Crystal; Space group; Case; measured; Theory; Remark; Result
Ru2CoNi; Pmmm; (110) surface, 8.4 Å film; -; PBEsol; -; total magnetic moment per atom 0.34 μB/atom
BiAl2Ni12Sb; Fmm2; Al-site Ga (GaAl), 1 in 4; -; r2SCAN; -; substitutional energy 0.52 eV
sphalerite (zinc sulphide); -; -; band gap = 3.8 eV (cubic, single crystal); GW (G0W0 from PBE); -; calculated electronic band gap 3.40 eV
fcc strontium; -; La on a lattice site (LaSr), 12.5% La; -; PBEsol; -; largest local magnetic moment (spin contribution) 0.211 μB
ScCsF4 (100) surface; I-4m2; 4.1 Å film; -; PBE; doubtful: it includes the strain energy of another functional's geometry; E_surf 0.07 J m⁻²
MoNbN2 (11-20) surface; P3m1; 5.8 Å film; -; r2SCAN; -; DOS near EF (about ±0.2 eV) 0.603 states/eV per atom
magnesium tin nitride (11-20) surface; P3m1; 3.5 Å film; -; PBE; -; "nearest-neighbor distance averaged over all atoms 1.969 angstrom; z_max − z_min of the slab's atomic positions 1.839 angstrom; shortest interatomic distance 1.956 angstrom"
CuNiSb2 (11-20) surface; P-3m1; 6.1 Å film; -; r2SCAN; -; DOS near EF (about ±0.2 eV) 0.490 states/eV per atom
Ta3HfC4; Pm-3m; C-site O (OC) (next to 2 Hf and 4 Ta), 1 in 16; -; r²SCAN+D3(BJ)-ATM; -; DOS near EF (about ±0.4 eV) 0.293 states/eV per atom
MoW3; Fm-3m; -; -; PBEsol; -; "DOS near EF (about ±0.4 eV) 0.516 states/eV per atom; ħω_p (directional average) 7.553 eV; (ρλ)_avg over directions 7.949 10⁻¹⁶ Ω m²; mixing enthalpy (reference states: Mo and W, both in space group Im-3m) -3.015 meV atom⁻¹"
NiRuSi; P-62m; -; -; r2SCAN; -; calculated electronic band gap 0.00 eV
Li3N-type sodium nitride (11-20) surface; -; 8.9 Å film; -; AM05; -; DOS near EF (about ±0.2 eV) 0.291 states/eV per atom
Ga5BAs6; Pmm2; neutral Ga vacancy (VGa) (site 2 of 3), 24-atom cell, from the pure elements; -; PET-OMat-S+D3(BJ) (machine-learned potential); -; energy of formation 2.77 eV
ordered Hf0.5Ti0.5Se2; P-3m1; neutral H interstitial (H_i), 24-atom cell, from the pure elements; -; LDA; doubtful: it includes the strain energy of another functional's geometry; energy of formation 0.18 eV
CrB-type zirconium monosilicide (110) surface; -; 10.5 Å film; -; PBEsol; -; "nearest-neighbor distance averaged over all atoms 2.554 angstrom; z_max − z_min of the slab's atomic positions 8.966 angstrom; shortest interatomic distance 2.422 angstrom"
TiCo2Mn; Fm-3m; (110) surface, 4.0 Å film; -; r2SCAN; doubtful: it includes the strain energy of another functional's geometry; E_surf 2.60 J m⁻²
ordered AlP0.5As0.5 (11-20) surface; P3m1; 6.0 Å film; -; PBE; -; ionization potential (IP) 5.56 eV
germanium(IV) nitride; I-43d; Ge-site B (BGe), 1 in 12; -; PBEsol; -; "lattice parameter along the a axis 6.722 angstrom; ⟨dNN⟩ (dopant site, 4-fold coordination) 1.597 angstrom; change in cell volume per atom -3.715 %"
rhombohedral perovskite cesium germanium trichloride; -; -; -; HSE06@PBE; -; calculated electronic band gap 2.68 eV
Ru3LaSi2; P6/mmm; -; a = 5.676, c = 3.558 Å (powder XRD at room temperature); PBEsol; -; "lattice parameter along the a axis 5.634 angstrom; lattice constant c 3.565 angstrom"
TlSe-type TlInTe2 (101) surface; I4/mcm; 8.1 Å film; -; PBEsol; doubtful: the cells may differ in a second way, such as a distortion that only some of them made, so their differences needn't come from the stated change; E_surf 0.00 J m⁻²
ordered W0.5Mo0.5S1.5Se0.5; P3m1; neutral S vacancy (VS) (site 3 of 6), 36-atom cell, from the pure elements; -; optB88-vdW; doubtful: it includes the strain energy of another functional's geometry; energy of formation 3.24 eV
Al2CTe; -; slab cut parallel to the (11-20) plane, about 7 Å thick (on the ordered crystal's own axes), with Se for the outermost Te; -; HSE06; -; calculated lowest direct bandgap 1.668 eV
Hf3TiSi2Ge2; Fmmm; -; -; PBEsol; -; "density ρ 9.594 g/cm3; nearest-neighbor distance averaged over all atoms 2.691 angstrom; lattice parameter along the a axis 7.593 angstrom; b lattice parameter 7.632 angstrom; lattice constant c 9.375 angstrom; mean nearest-neighbour (NN) distance of titanium for a coordination number of 12 2.910 angstrom"